B4Ta2Zr (Immm) / r²SCAN / calculated E_g 0.00 eV
Ag2MgGeTe4 (I-4) / evGW0 / calculated E_g 1.30 eV
Br6NbO4Pr3 (P63/m) / HSE06 (remark: 4f levels left out) / calculated E_g 3.50 eV
Nb5Te (Cmmm) / r²SCAN / calculated E_g 0.00 eV
AgNb3O8 (Ibam) / DD-r2SCANH with spin-orbit coupling / calculated E_g 3.15 eV
Pb7CrZr8O24 (P1) / B3LYP / calculated E_g 3.57 eV
K16Na16ZrO3(TeO3)15 (P3) / r²SCAN / calculated E_g 3.26 eV
Sr14Sn3As12 (R3) / r2SCAN+rVV10 / calculated E_g 1.21 eV
Hg3SeS2 (Cc) / HSE06 / calculated E_g 0.15 eV
LaSnBi (P4/nmm) / r2SCAN+rVV10 / calculated E_g 0.00 eV
AgGaLi (P63/mmc) / HSE06 / calculated E_g 0.00 eV
FeO8P2SrZn (P-1) / HSE06 / calculated E_g 3.79 eV
BaLiN (Pnma) / DD-RSH-CAM with spin-orbit coupling / calculated E_g 1.52 eV
As4CdSi2Zn (I-4) / HSE06 / calculated E_g 1.69 eV
BaBi2O9Ta2 (Fmm2) / HSE06 / calculated E_g 3.77 eV
MgO4Zn3 (Pm-3m) / HSE06 / calculated E_g 3.05 eV; vs measured: MgO4Zn3 (alloy, P63mc): band gap = 3.83 eV (film, optical absorption)
Ba15KSn8Te24 (P1) / HSEsol / calculated E_g 0.00 eV
AlInO4Zn (Cmcm) / G0W0 with spin-orbit coupling / calculated E_g 4.04 eV
Y7InTa24N48 (Cm) / r2SCANh / calculated E_g 1.47 eV
As4Se8Si (P-1) / DD-RSH-CAM with spin-orbit coupling / calculated E_g 1.99 eV
BeHg2Te3 (Cmc21) / G0W0 with spin-orbit coupling / calculated E_g 1.10 eV
CuLaOTe (P4/nmm) / HSE06 / calculated E_g 2.17 eV; vs measured: band gap = 2.3 eV (ZrCuSiAs type)
BaGeNa (Cmcm) / r²SCAN / calculated E_g 0.00 eV
Cd8Ge3P16Sn4Ti (I-4) / evGW0 / calculated E_g 1.83 eV
CdCu2GeSe3Te (Cm) / HSE06 / calculated E_g 0.80 eV
BaO6Te2 (Cmcm) / HSE06 / calculated E_g 3.42 eV
BiB3O6 (Pca21) / DD-RSH-CAM with spin-orbit coupling / calculated E_g 5.48 eV; vs measured: BiB3O6 (C2): band gap = 4.55 eV (single crystal)
SrLaBi (I4/mmm) / r2SCAN+rVV10 / calculated E_g 0.00 eV
O3PbZr (R-3) / r2SCAN+rVV10 / calculated E_g 3.24 eV
NaCl-type GdO / HSE06 / calculated E_g 0.00 eV
Co5HgO42Si12Sr12 (P1) / r2SCANh / calculated E_g 3.17 eV
Al2GaInO6 (C2/c) / DD-r2SCANH with spin-orbit coupling / calculated E_g 5.06 eV